Simulation summary

Calculations on hexagonal AgSb (silver antimonide) [No. 194] with PET-OMat-S (machine-learned potential) yield an atomic volume of 24 A^3/atom.
With DFT (PBEsol), we obtain for orthorhombic AuBiSn2O6 (gold bismuth tin oxide) [No. 25] an atomic volume of 14 A^3/atom.
Calculations on orthorhombic HInO2 [No. 31] (biaxially strained by -1.2% in the (001) plane) with DFT (PBE) yield an atomic volume of 10 A^3/atom. In the lab, unstrained HInO2 (Pmn21) shows a volume of 9.80 Å³/atom (diffraction).
With PBE+D3(BJ), we obtain for cubic anhydrous zinc sulfate (ZnSO4) [No. 216] an atomic volume of 20 A^3/atom. Experimentally, ZnSO4 (Pnma) has a volume of 11.55 Å³/atom (diffraction).
Calculations on tetragonal distrontium rhodate (Sr2RhO4) [No. 139] with SevenNet-0 (machine-learned potential) yield an atomic volume of 14 A^3/atom.
With DFT (PBEsol), we obtain for rhombohedral Hf2TiNbN4 (hafnium titanium niobium nitride) [No. 160] (biaxially strained by -1% in the (0001) plane) an atomic volume of 11 A^3/atom.
Calculations on gamma-platinum dibismuthide (biaxially strained by +2.4% in the (0001) plane) with DFT (PBE) yield an atomic volume of 28 A^3/atom. Experiment gives unstrained PtBi2 (Pa-3) a volume of 25.08 Å³/atom (diffraction).
With PW91, we obtain for rhombohedral AuScTe2 (gold scandium telluride) [No. 160] an atomic volume of 34 A^3/atom.
Calculations on rhombohedral Li4PCl [No. 166] with DFT (PBE) yield an atomic volume of 19 A^3/atom.
With DFT (PBE), we obtain for NaLi3H8N4 [C2] (at 1.5 GPa) an atomic volume of 9 A^3/atom.
With PET-OMat-S (machine-learned potential), we obtain for monoclinic Cd3ZnSSe3 [No. 6] (biaxially strained by +2.4% in the (001) plane) an atomic volume of 28 A^3/atom.
With DFT (LDA), we obtain for cubic zinc telluride (ZnTe) [No. 216] an atomic volume of 28 A^3/atom. Experiment gives it a volume of 28.22 Å³/atom (diffraction).
With PET-MAD-S 1.6 (machine-learned potential), we obtain for MAX-phase Ta2GaC (+0.5% uniaxial strain parallel to [0001]) an atomic volume of 14 A^3/atom.
Calculations on trigonal Ga3P2As [No. 156] (+2.25% uniaxial strain parallel to [0001]) with GFN1-xTB (tight binding) yield an atomic volume of 23 A^3/atom.
With DFT (PBEsol), we obtain for Ni2Zn2SbAs [P4mm] (-1.5% uniaxial strain along [001]) an atomic volume of 15 A^3/atom.
Calculations on trigonal Mg2Br3I [No. 156] (P = 2 GPa) with r²SCAN+rVV10 yield an atomic volume of 26 A^3/atom.
Calculations on hcp Ag [P63/mmc] (-3% biaxial strain in the (0001) plane) with DFT (r2SCAN) yield an atomic volume of 17 A^3/atom. In the lab, unstrained Ag (P63/mmc) shows a volume of 17.81 Å³/atom (diffraction).
Calculations on monoclinic Pt2PdNiSi4 (platinum palladium nickel silicide) [No. 6] with PET-OMat-S (machine-learned potential) yield an atomic volume of 15 A^3/atom.
Calculations on zinc-blende boron antimonide with DFT (LDA) yield an atomic volume of 17 A^3/atom.
With PET-OMat-S (machine-learned potential), we obtain for Zn2SeS [P3m1] (-2% uniaxial strain along [11-20]) an atomic volume of 22 A^3/atom.
With PBE+U, we obtain for orthorhombic Ca8MnGe2O14 [No. 44] an atomic volume of 15 A^3/atom.
With PBE+D3(BJ), we obtain for monoclinic WMoTe4 (tungsten molybdenum telluride) [No. 11] an atomic volume of 24 A^3/atom.
With DFT (LDA), we obtain for ferrite (iron) an atomic volume of 11 A^3/atom. In the lab, Fe (Im-3m) shows a volume of 11.64 Å³/atom (10 K, diffraction).
With rev-vdW-DF2, we obtain for hexagonal InBN2 [No. 187] an atomic volume of 15 A^3/atom.